Computed values

Crystal; Space group; Case; Theory; Remark; Result; observed
tetragonal AuCu3; I4/mmm; -; BEEF-vdW; -; volume 13.9 Å³ per atom; AuCu3 (Pm-3m): volume = 13.08 Å³/atom (diffraction)
trigonal BaSrAu2As2; P-3m1; periodic 1/1 multilayer; AM05; -; "589 nm reflectivity 48.74 %; n at 589 nm 3.947; 589 nm extinction coefficient 2.516; n at 193 nm 1.631; 193 nm extinction coefficient 1.621"; -
TaNb2In; P2/c; 2 + 2 superlattice; r²SCAN+SOC; -; mean density of states in a window of roughly ±0.4 eV centred on E_F 0.719 states/eV per atom; -
tetragonal CaYSe2; P4/mmm; -; MACE-MPA-0 (machine-learned potential); -; bulk modulus B_0 62 GPa; -
rhombohedral Pb4SSeTe2; R-3m; -; PET-MAD-S 1.6 (machine-learned potential); -; volume 31.6 Å³ per atom; -
monoclinic Sr2Al2Sn3; C2/m; -; r²SCAN; -; enthalpy of formation -0.36 eV/atom; -
tetragonal LaAg2Al2; I4/mmm; -; TM; -; calculated band gap 0.00 eV; -
Zr2SiGe; Pmc21; 1 + 1 superlattice; GGA-PBEsol; -; volume 17.8 Å³ per atom; -
orthorhombic V10PtRh; Pmmm; periodic 1/1 multilayer; HSE; -; mean density of states in a window of roughly ±0.4 eV centred on E_F 0.518 states/eV per atom; -
monoclinic CoIr2PdSi2Ge2; Pm; periodic 1/1 multilayer; SevenNet-l3i5 (machine-learned potential); -; "shear modulus (VRH average) 35.37 GPa; Young's modulus (Voigt–Reuss–Hill average) 98.52 GPa; highest Gamma-point phonon wavenumber of the calculated cell 418.6 cm^-1; Voigt-Reuss-Hill Poisson ratio ν_VRH 0.393; longitudinal acoustic velocity (polycrystalline average) 4.352 km s⁻¹; S-wave velocity of the polycrystalline material 1.828 km s⁻¹"; -
Ta4FeP; P4/mcc; -; GGA-PBEsol; -; mean density of states in a window of roughly ±0.4 eV centred on E_F 0.847 states/eV per atom; -
ZrScAl; P3m1; 4 + 4 superlattice; revTPSS; -; mean density of states in a window of roughly ±0.4 eV centred on E_F 1.061 states/eV per atom; -
Eu2HFCl2; P-4m2; 1 + 1 superlattice; SevenNet-0 (machine-learned potential); -; bulk modulus B_0 45 GPa; -
orthorhombic LaGaTe2; Pmn21; -; MS-PBEl; -; "lowest photon energy hν with α ≥ 10 μm⁻¹ 1.660 eV; 589 nm reflectivity 47.86 %; 589 nm extinction coefficient 1.658; n at 193 nm 0.912; 193 nm extinction coefficient 2.197"; -
tetragonal SrNiSnGe2; I4mm; -; r²SCAN; -; calculated band gap 0.00 eV; -
cubic V6MoFe; Pm-3; -; r²SCAN; -; mean density of states in a window of roughly ±0.4 eV centred on E_F 1.030 states/eV per atom; -
tetragonal LaCoGa2Bi; P4/mmm; -; vdW-DF; -; enthalpy of formation -0.37 eV/atom; -
tetragonal RbCuC2; P4/mmm; -; HSE; -; calculated band gap 3.18 eV; -
Pt2B; Pnnm; -; GGA-PBEsol; -; enthalpy of formation -0.25 eV/atom; -
tetragonal BaPtRuGe2; I-4m2; -; SevenNet-0 (machine-learned potential); -; volume 21.9 Å³ per atom; -
tetragonal ordered Os4Al0.5Ga0.5; P4/n; periodic 2/2 multilayer; optB86b-vdW; -; mean density of states in a window of roughly ±0.4 eV centred on E_F 0.969 states/eV per atom; -
tetragonal Y2BiO2; I4/mmm; -; r²SCAN; doubtful; "n at 589 nm 0.935; 589 nm extinction coefficient 0.229"; -
rhombohedral Ac2H2ClFI2; R3m; periodic 2/2 multilayer; r²SCAN+D3(BJ); -; volume 25.7 Å³ per atom; -
tetragonal Ba2Mg4Au2ZnCd; P4mm; periodic 1/1 multilayer; SevenNet-0 (machine-learned potential); doubtful: it relaxed to a cell whose proportions differ from the given one's by over 8%; bulk modulus B_0 35 GPa; -